We ran DFT (r2SCAN) on anticotunnite Li2S and found that its formation energy per atom is -1.45 eV per atom. As measured, Li2S (Fm-3m) has a formation enthalpy of -441.4 kJ/mol (298 K). We ran DFT (r2SCAN) on RhIrPt (P4mm, no. 99) and found that its formation energy per atom is -0.03 eV per atom. We ran r2SCAN+U on KFePtF6 (F-43m) and found that its formation energy per atom is -2.17 eV per atom. We ran DFT (r2SCAN) on U2Mo (Fmmm) and found that its formation energy per atom is 0.09 eV per atom. We ran r2SCAN+rVV10 on spinel Lu2MgS4 and found that its formation energy per atom is -2.16 eV per atom. When KNaPtH4 (Pmmm, no. 47) is calculated with hybrid DFT (HSE06), the formation energy per atom is -0.44 eV per atom. When Cs2PtTe3 (C2/m, no. 12) is calculated with optB86b-vdW, the formation energy per atom is -0.62 eV per atom. We ran hybrid DFT (HSE06) on Sr2Co2O5 (Cmmm, no. 65) and found that its formation energy per atom is -2.00 eV per atom. When Zr3Tl (Pm-3n) is calculated with DFT (r2SCAN), the formation energy per atom is -0.17 eV per atom. We ran DFT (r2SCAN) on RuOsAs4 (P2/m, no. 10) and found that its formation energy per atom is -0.37 eV per atom. When CoBrCl (Pna21) is calculated with r2SCAN+U+rVV10, the formation energy per atom is -0.80 eV per atom. We ran DFT (PBE) on La2Pt2Sb (P4/mbm, no. 127) and found that its formation energy per atom is -1.13 eV per atom. We ran DFT (r2SCAN) on Li3Mg2IrO6 (C2/m) and found that its formation energy per atom is -2.08 eV per atom. When B1 CeN is calculated with DFT-LDA, the formation energy per atom is -1.69 eV per atom. As measured, CeN (Fm-3m) has a formation enthalpy of -78 kcal/mol (298 K). We ran r2SCAN+rVV10 on HgMnCl4 (R-3m, no. 166) and found that its formation energy per atom is -1.23 eV per atom. When ordered Ba0.5Ca0.5Mg (P4/mmm, no. 123) is calculated with DFT (r2SCAN), the formation energy per atom is -0.06 eV per atom. We ran DFT (r2SCAN) on K2Cr4O13 (C2, no. 5) and found that its formation energy per atom is -1.85 eV per atom. We ran DFT (PBE) on CsBaCl3 (P2_13, no. 198) and found that its formation energy per atom is -2.34 eV per atom. We ran hybrid DFT (HSE06) on CsRbV2H6 (P-6m2) and found that its formation energy per atom is -0.46 eV per atom. When MgAl2H8 (P1, no. 1) is calculated with r2SCAN+rVV10, the formation energy per atom is -0.06 eV per atom. Experimentally, MgAl2H8 (P-3m1) has a formation enthalpy of -70.6 kJ/mol (powder, 298.15 K, calorimetry). When BaUO4 (P2_1/c, no. 14) is calculated with DFT (r2SCAN), the formation energy per atom is -3.39 eV per atom. When BaUO4 (Pbcm) is measured, the formation enthalpy is -1997.1 kJ/mol. When Ag3BCl6 (C2/m, no. 12) is calculated with DFT (r2SCAN), the formation energy per atom is -0.81 eV per atom. When ScZnAl (P6_3mc, no. 186) is calculated with DFT (r2SCAN), the formation energy per atom is -0.49 eV per atom. When Co3PtH (Pm-3m, no. 221) is calculated with DFT (r2SCAN), the formation energy per atom is 0.00 eV per atom.